DFT results

1T-TiSe2 (P-3m1), sheet, 1 layer
functional: MACE-MPA-0 (machine-learned potential)
remark: doubtful: it includes the strain energy of another functional's geometry
formation energy: -1.1 eV per atom

B2NP (R3m), (11-20) surface, 5.8 Å film
functional: DFT-PBE
ionization energy: 5.4 eV

Sc3Cu2Ru (P-3m1)
functional: DFT-PBE
longitudinal speed of sound in a polycrystal: 5.263 km/s
transverse speed of sound in a polycrystal: 2.730 km/s
elastic Debye temperature: 353.4 K

Sn2Pb3Si3 (P3m1), P-on-Si substitution (site 1 of 3), 16.7% P-doped
functional: r2SCAN+D3(BJ)
density of states within about 0.4 eV of the Fermi level: 0.195 states/eV per atom

normal spinel dimagnesium titanate, neutral Mg antisite on the Ti site, 28-atom supercell, elemental reference states
functional: DFT (LDA)
remark: doubtful: it includes the strain energy of another functional's geometry
formation energy: 7.5 eV

LiBi (P4/mmm), Ge substituting for Bi, 1 in 16
functional: DFT-PBEsol
density of states within about 0.4 eV of the Fermi level: 0.335 states/eV per atom

β-indium(II) selenide (P63/mmc), nanosheet, 3-layer
functional: DFT (LDA)
electron affinity: 4.8 eV
measured: InSe (layered, R3m): electron affinity = 4.45 eV (few layers)

Ge2SSe (Pmc21), nanosheet, 2-layer
functional: hybrid DFT (HSE06)
electron affinity: 3.3 eV

MoW3S8 (Imm2), vanadium-on-W substitution (site 1 of 2), site fraction 1/6
functional: r2SCAN+rVV10
remark: doubtful: it includes the strain energy of another functional's geometry
substitution energy: -0.2 eV

cubic antiperovskite Ni3GaN
functional: DFT-PBE
density of states within about 0.4 eV of the Fermi level: 0.516 states/eV per atom

CoSBr (Pmmn), nanosheet, 2-layer
functional: DFT-PBE
calculated band gap: 0.0 eV

rutile SnO2 (P42/mnm), neutral F interstitial, 24-atom cell
functional: DFT-PBE
net spin moment of the cell: 1 μB
largest spin moment on one atom: 0.331 μB

InGaSSe, Pb substituting for In in a sheet, 1 in 9
functional: hybrid DFT (HSE06)
remark: doubtful
net spin moment of the cell: 1 μB

Cd6Se5Te (R3), neutral interstitial Te, 24-atom supercell, elemental reference states
functional: DFT (r2SCAN)
remark: doubtful: it includes the strain energy of another functional's geometry
formation energy: 2.4 eV

KNaBr2F8 (I422), neutral interstitial Br, 24-atom simulation cell
functional: HSE06@PBE
calculated widest gap near the Fermi level: 2.160 eV
calculated gap between filled and empty levels: 1.749 eV
net spin moment of the cell: 1 μB
largest spin moment on one atom: 0.304 μB

CrWB2(010) (Amm2), 4.5 Å thick film
functional: DFT (LDA)
remark: doubtful
density of states within about 0.2 eV of the Fermi level: 0.896 states/eV per atom

C15 yttrium dialuminide, Lu-on-Y substitution, site fraction 1/8
functional: AM05
substitution energy: 0.2 eV

InGa2As3 (Imm2), (100) surface, 6.1 Å film
functional: HSE06@PBE
calculated band gap: 0.8 eV

MoReS2Te2(110) (Imm2), 15.0 Å thick film
functional: RPBE
work function: 4.4 eV

cubic Ag2O (Pn-3m), (111) surface, 10.9 Å film
functional: BLYP
electron affinity: 4.3 eV

CdZnCl4 (C2/m), nanosheet, 2-layer
functional: DFT (LDA)
electron affinity: 4.4 eV

LiSi2N3 (Cmc21), (110) surface, 4.6 Å film
functional: HSE06@PBE
calculated band gap: 4.6 eV
measured: bulk LiSi2N3 (Cmc21): band gap = 6.4 eV (powder)

hexagonal Pd2Ge (P-62m)
functional: DFT-PBEsol
volume: 15 Å³ per atom

Ti2TaVGe4Si4 (C222)
functional: DFT (LDA)
calculated band gap: 0.0 eV